Simulation summary

r2SCAN run on MnTaV2O8 [Cmmm] finished: average volume per atom = 10 Å³/atom
r2SCAN run on Pt3Ge0.25Al0.75 [I4/mcm], random alloy finished: average volume per atom = 15 Å³/atom
r2SCAN run on Mg1.476Mn0.524Si [Fm-3m], random alloy finished: average volume per atom = 20 Å³/atom
r²SCAN+U run on beta-BaVSi2O7 finished: average volume per atom = 13 Å³/atom
r2SCAN run on (In0.25Lu0.75)2O3 [Ia-3, no. 206], statistically disordered mixed crystal finished: average volume per atom = 14 Å³/atom
r2SCAN run on TaNbC [P-3m1, no. 164], statistically disordered mixed crystal finished: average volume per atom = 14 Å³/atom
r2SCAN run on Ba1.5Ca0.5CuO3 [Immm], random alloy finished: average volume per atom = 16 Å³/atom
r2SCAN run on Hf1.25Sc3.75Ge4 [Pnma, no. 62], statistically disordered mixed crystal finished: average volume per atom = 20 Å³/atom
r2SCAN run on ZnSi0.125Ge0.875N2 [Pna21, no. 33], statistically disordered mixed crystal finished: average volume per atom = 11 Å³/atom
r2SCAN run on MgSn2O3 [Pnma, no. 62] finished: average volume per atom = 16 Å³/atom
r²SCAN+rVV10 run on NaTlSn2F6 [R3, no. 146] finished: average volume per atom = 19 Å³/atom
r²SCAN+rVV10 run on RbTl2IrBr8 [P2/m, no. 10] finished: average volume per atom = 32 Å³/atom
r2SCAN run on Ti0.5Sc0.5B2 [P6/mmm], random alloy finished: average volume per atom = 9 Å³/atom
r²SCAN+rVV10 run on Pb0.756Ge0.244Se [Fm-3m], random alloy (remark: The cell didn't keep the structure that is given, since the atoms of one kind of site moved 0.10 Å together, so its values are those of a distorted form) finished: average volume per atom = 28 Å³/atom
r2SCAN run on YB4 [P4/mbm] finished: average volume per atom = 10 Å³/atom; vs measured: volume = 10.16 Å³/atom (diffraction)
r²SCAN+rVV10 run on Sc5SiTe5 [C2/m, no. 12] finished: average volume per atom = 26 Å³/atom